Simulation summary

LiBaSb (P6<sub>3</sub>/mmc, #194), Zn substituting for Li (Zn<sub>Li</sub>), 1 in 8 | r2SCAN meta-GGA (remark: doubtful: the moment doesn't fit the electron count, so bands are partly filled on this k-mesh) | net spin magnetic moment per cell: 0.778 μB | largest local magnetic moment (spin contribution): 0.093 μB
In<sub>2</sub>Al<sub>3</sub>PAs<sub>4</sub> (R3m, #160), neutral As vacancy (V<sub>As</sub>) (next to 4 In), 40-atom cell | AM05 (remark: doubtful: the moment doesn't fit the electron count, so bands are partly filled on this k-mesh) | net spin magnetic moment per cell: 0.551 μB | largest local magnetic moment (spin contribution): 0.125 μB
Ca2MnBr6, sheet | DFT (PBEsol) | E<sub>vac</sub> − E<sub>VBM</sub>: 6.13 eV
Cs3KHf4Te8 (R3m) | BEEF-vdW | calculated energy band gap: 0.00 eV
In<sub>2</sub>Ga<sub>3</sub>Sb<sub>5</sub> (F222, #22), Se substituting for Sb (Se<sub>Sb</sub>) (next to 4 In and 2 Sb), 1 in 15 | r2SCAN+rVV10 | near-Fermi-level density of states (DOS, window half-width ≈ 0.4 eV): 0.366 states/eV per atom
SrBiO<sub>3</sub> (C2/m, #12) | HSE06 hybrid DFT | V/N: 15.5 Å³ per atom; vs expt.: SrBiO3 (P21/c): volume 15.38 Å³/atom (diffraction)
Ta<sub>2</sub>Nb<sub>3</sub>Au (Cmmm, #65) | HSE06 hybrid DFT | V/N: 17.7 Å³ per atom
lanthanum niobate (LaNbO<sub>4</sub>) (Cmc2<sub>1</sub>, #36), (0 1 0)-oriented surface, 14.6 Å film | r2SCAN+D3(BJ) | electron affinity: 3.27 eV